formula	symmetry	system	functional	remark	result	observed
Li2TaNbO6	R-3	(11-20) surface, 7.7 Å film	SevenNet-0 (machine-learned potential)	-	surface energy σ 1.0 J m-2	-
manganese germanide (Mn₃Ge)	Pm3̄m	(1 1 1) surface, 6.2 Å film	GGA-PBEsol	-	WF 4.8 eV	-
yttrium scandium tantalum oxide (YScTa₂O₈)	P1	-	GGA-PBE	doubtful	harmonic average of the effective mass of holes over crystal directions 3.648 m_0	-
cubic double perovskite Ba₂AgO₆I	-	Cl(I) defect, 1 in 4	GGA-PBEsol	-	unit cell dimension a 8.336 angstrom; ⟨d⟩ from the doped site to its 6 NNs 1.754 angstrom; ΔV/V (per-atom volumes) -2.845 %	-
Al4TeSeS2	P3m1	Zn substituting for Al (site 3 of 4), 1 in 16	r2SCAN+rVV10	-	energy of substitution 0.5 eV	-
In₂SeS	R3m	I(Se) defect, 1 in 7	PBE+D3(BJ)	doubtful	total magnetic moment per cell 0.019 μ_B; maximum atom-resolved spin moment 0.001 μ_B	-
nickel (Ni)	-	(110)-oriented slab, about 7 Å thick	WC	-	magnetic moment 0.7 μB per atom	-
thallium bismuth chloride (TlBiCl₄)	Cmmm	-	GGA-PBE	-	theoretical Eg (direct) 1.624 eV	-
Cd2ZrTiO6	R3	-	GGA-PBEsol	-	harmonic average of the effective mass of holes over crystal directions 1.518 m_0; shear modulus (VRH average) 40.63 GPa; Young's modulus E in the Hill approximation 111.6 GPa; maximum zone-centre phonon frequency ω_max of the modelled cell 675.0 1/cm; ΔE_mix vs. R32 CdZrO₃ and R32 CdTiO₃ -0.993 meV/atom; Poisson's ratio from the Hill-averaged bulk and shear moduli 0.373	-
titanium niobium sulfide (TiNbS₄)	Cmmm	-	GGA-PBE	-	average volume per atom 20 Å³/atom	-
tantalum niobium nitride (Ta₂NbN₃)	Ima2	(0 1 0) surface, 13.4 Å film	DFT-LDA	-	D(E) averaged from about 0.2 eV below to about 0.2 eV above EF 0.369 states/eV per atom	-
C54-titanium disilicide	-	-	GGA-PBEsol	-	E_form -0.7 eV/atom	formation enthalpy = -160 kJ/mol (mass spectrometry)
lithium phosphide (LiP₅)	Pna2₁	(1 0 0) surface, 5.2 Å film	HSE06@PBE	-	electron affinity 3.6 eV	-
molybdenum cobalt silicide (MoCoSi)	F4̄3m	(1 1 0) surface, 7.8 Å film	GGA-PBE	-	IP 4.7 eV	-
silicon carbide (SiC)	P6₃/mmc	(101̄0) surface, 12.5 Å film	PW91	doubtful: it includes the strain energy of another functional's geometry	surface energy σ 2.9 J m-2	SiC (hexagonal, P63mc): mean surface energy = 3 J/m²
cobalt nickel ruthenium silicide (Co₂NiRuSi₈)	I4/mmm	-	DFT-LDA	-	E_form -0.5 eV/atom	-